DFT results

ordered Ge0.3125Si0.6875 (#6), +2% biaxial strain parallel to (010); r²SCAN0; calculated lowest direct bandgap: 1.835 eV
diaspore (AlHO2); GGA-PBE; crystallographic density D_x: 3.293 g/cc; mean nearest-neighbour distance: 1.385 Å; unit cell dimension a: 9.504 Å; cell parameter along the b axis: 2.872 Å; c-axis length: 4.433 Å; Al-site bond length averaged over the 6 nearest neighbours: 1.934 Å; vs experiment: density = 3400 kg/m³ (diaspore, α, 298 K), a = 9.425, b = 2.845, c = 4.401 Å (diffraction, on the paper's own axes)
Ag2PbAsI (P3m1); LDA; enthalpy of formation: -0.13 eV atom⁻¹
Al3Cu3F6N2 (#115), under 2 GPa pressure; PET-MAD-S 1.6 (machine-learned potential); mean atomic volume: 10.1 Å^3/atom
C2CdSc4Sn (#187); SevenNet-l3i5 (machine-learned potential); enthalpy of formation: -0.58 eV atom⁻¹
Na2NbO6Os (#148); GGA-PBE; calculated E_gap: 0.00 eV
Ga2PtZr6 (#189); r²SCAN+rVV10 (remark: doubtful: it includes the strain energy of another functional's geometry); enthalpy of formation: -0.62 eV atom⁻¹
ordered Hf0.5Zr0.5GeO4 (#82), +2% biaxial strain parallel to (001); AM05; calculated E_gap: 3.50 eV